DFT results

Q: What does DFT-r2SCAN give for Al4 As5 B1 (space group Cm)?
A: The unit-cell parameter a is 6.757 Å, the lattice parameter b is 3.901 Å and the lattice constant c is 16.20 Å.

Task: estimate the DFT-PBE result for As1 In3 P2 (space group Imm2).
Answer: unit-cell parameter a 4.259 Å, lattice parameter b 12.77 Å, lattice constant c 6.016 Å, density ρ 4.885 g cm⁻³, nearest-neighbor distance averaged over all atoms 2.590 Å and smallest interatomic separation 2.577 Å

Q: What does DFT-PBEsol give for fluorine on the oxygen site (next to 1 Hf and 2 Zr) in ordered Hf0.5Zr0.5O2 (space group I-4m2) (dopant: F, 5%)?
A: The unit-cell parameter a is 4.021 Å, the lattice constant c is 10.50 Å, the average bond length at the dopant site (3 nearest neighbors) is 2.222 Å and the per-atom volume change ΔV/V0 is 0.671 %.

Task: estimate the DFT-PBEsol result for chromium on the manganese site in Mn1 N2 O6 (space group Pa-3) (1/4 substitution).
Answer: unit-cell parameter a 7.561 Å, average bond length at the dopant site (6 nearest neighbors) 1.973 Å and per-atom volume change ΔV/V0 -3.255 %

Q: What does DFT-PBE give for K1 Mn1 P1 (space group P4/nmm) (remark: not the ground state)?
A: The unit-cell parameter a is 3.797 Å, the lattice constant c is 10.67 Å, the density ρ is 2.698 g cm⁻³, the nearest-neighbor distance averaged over all atoms is 2.616 Å and the smallest interatomic separation is 2.285 Å.
Experiment gives it a = 4.235, c = 7.617 Å (diffraction).

Q: What does DFT-PBEsol give for B2 Co3 Ni1 (space group Cmmm)?
A: The unit-cell parameter a is 4.168 Å, the lattice parameter b is 6.963 Å and the lattice constant c is 6.947 Å.

Q: What does DFT-PBE give for Co5 Pd2 (space group C2/m)?
A: The unit-cell parameter a is 4.531 Å, the lattice parameter b is 2.612 Å, the lattice constant c is 14.73 Å, the density ρ is 9.719 g cm⁻³, the nearest-neighbor distance averaged over all atoms is 2.499 Å and the mean separation ⟨d⟩ between palladium and its 12 closest neighbors is 2.645 Å.

Task: estimate the DFT-PBEsol result for Be1 Te3 Zn2 (space group Imm2).
Answer: unit-cell parameter a 4.172 Å, lattice parameter b 12.52 Å, lattice constant c 5.928 Å, density ρ 5.606 g cm⁻³, nearest-neighbor distance averaged over all atoms 2.496 Å and mean separation ⟨d⟩ between zinc and its 4 closest neighbors 2.617 Å

Q: What does PBE+D3(BJ) give for bromine on the selenium site (site 2 of 6) in Bi1 Sb3 Se6 (space group R3m) (dopant: Br, 4.17%)?
A: The unit-cell parameter a is 4.073 Å, the lattice constant c is 56.40 Å, the average bond length at the dopant site (3 nearest neighbors) is 2.976 Å and the per-atom volume change ΔV/V0 is 1.303 %.

Task: estimate the DFT-r2SCAN result for In1 O7 Sc1 Si2 (space group C2).
Answer: unit-cell parameter a 6.598 Å, lattice parameter b 8.584 Å and lattice constant c 4.705 Å

Task: estimate the DFT-PBE result for Ge1 Si2 (space group C2/c).
Answer: unit-cell parameter a 11.75 Å, lattice parameter b 6.787 Å, lattice constant c 7.568 Å, density ρ 3.314 g cm⁻³, nearest-neighbor distance averaged over all atoms 2.380 Å and β (conventional cell) 121.2 °

Task: estimate the DFT-PBE result for S1 Zr1 (space group Pmmn) (with +1% equibiaxial strain applied parallel to (100)).
Answer: unit-cell parameter a 3.568 Å, lattice parameter b 3.643 Å and lattice constant c 5.591 Å

Task: estimate the DFT (LDA) result for Ag1 S3 Ti3 (space group P63/mmc).
Answer: unit-cell parameter a 8.010 Å, lattice constant c 4.470 Å, density ρ 4.648 g cm⁻³, nearest-neighbor distance averaged over all atoms 2.422 Å and smallest interatomic separation 2.367 Å

Task: estimate the DFT-PBE result for C substituting for N (site 2 of 3) in YSc4N5 (space group R-3m) (1 in 15).
Answer: unit-cell parameter a 3.259 Å, lattice constant c 39.81 Å, average bond length at the dopant site (6 nearest neighbors) 2.304 Å and per-atom volume change ΔV/V0 0.776 %

Q: What does DFT-PBEsol give for Sb substituting for Sn in pyrite-type SnO2 (space group Pa-3) (1 in 8)?
A: The unit-cell parameter a is 5.144 Å, the average bond length at the dopant site (6 nearest neighbors) is 2.062 Å and the per-atom volume change ΔV/V0 is 1.541 %.

Task: estimate the DFT-PBEsol result for aluminum on the zinc site in Cu2 Hf1 Se4 Zn1 (space group I-4) (1/4 substitution).
Answer: unit-cell parameter a 5.596 Å, lattice constant c 11.46 Å, average bond length at the dopant site (4 nearest neighbors) 2.426 Å and per-atom volume change ΔV/V0 0.109 %